## CdAlSbSe (R3m)
r²SCANh results
theoretical band gap: 1.4 eV

## Tl4Au6Se5 (P31m)
r²SCANh results
theoretical band gap: 1.7 eV

## CsAs2Te4 (P1)
hybrid DFT (HSE06) results
theoretical band gap: 1.2 eV

## LiSbF6 (R-3)
hybrid DFT (HSE06) results
theoretical band gap: 7.8 eV

## RbGd2CuS4 (Cmcm)
hybrid DFT (HSE06) results
theoretical band gap: 2.0 eV

## YAlSe3 (P21/c)
hybrid DFT (HSE06) results
theoretical band gap: 2.6 eV

## LiCaAlF6 (P-31c)
hybrid DFT (HSE06) results
theoretical band gap: 10.2 eV
lab value: optical gap = 10.7 eV (optical absorption edge)

## OsAl15C8 (P3m1)
DFT (r2SCAN) results
theoretical band gap: 0.0 eV

## La3In4Ge (I4/mcm)
r²SCAN+rVV10 results
theoretical band gap: 0.0 eV

## Sr8Mn15CdSb16 (Cm)
hybrid DFT (HSE06) results
theoretical band gap: 0.8 eV

## Zn4Sn3RuP16O48 (P1)
hybrid DFT (HSE06) results
theoretical band gap: 4.0 eV

## Ti2GeO6 (P42/mnm)
hybrid DFT (HSE06) results
theoretical band gap: 3.0 eV

## TaCr11Si24 (F222)
r²SCANh results
theoretical band gap: 0.0 eV

## Na2MgGeO4 (I-4)
DFT (r2SCAN) results
theoretical band gap: 4.2 eV

## Ag2HgSiSe4 (I-42m), start: HSE06
GW (G₀W₀@HSE06) results
theoretical band gap: 1.2 eV

## Cu2ZnSiTe4 (I-4)
hybrid DFT (HSE06) results
theoretical band gap: 1.3 eV
lab value: Cu2ZnSiTe4 (tetragonal, I-42m): band gap = 1.47 eV

## rock-salt strontium oxide (Fm-3m)
vdW-DF-cx results
theoretical band gap: 3.3 eV
lab value: band gap = 5.7 eV

## PtGe15Te8Se8 (P1)
hybrid DFT (HSE06) results
theoretical band gap: 0.5 eV

## orthorhombic silver tantalate (Cmcm)
hybrid DFT (HSE06) results
theoretical band gap: 3.4 eV

## Y3Te2 (Pnma)
r²SCAN+rVV10 results
theoretical band gap: 0.0 eV

## In2GeS (I-42d)
hybrid DFT (HSE06) results
theoretical band gap: 0.7 eV

## BiAlO3 (Pcca)
hybrid DFT (HSE06) results
theoretical band gap: 3.5 eV

## SiSeS (P21/c)
hybrid DFT (HSE06) results
theoretical band gap: 3.7 eV

## β-zinc molybdate
DD-RSH-CAM with spin-orbit coupling results
theoretical band gap: 4.4 eV
lab value: band gap = 3.17 eV (powder, diffuse reflectance)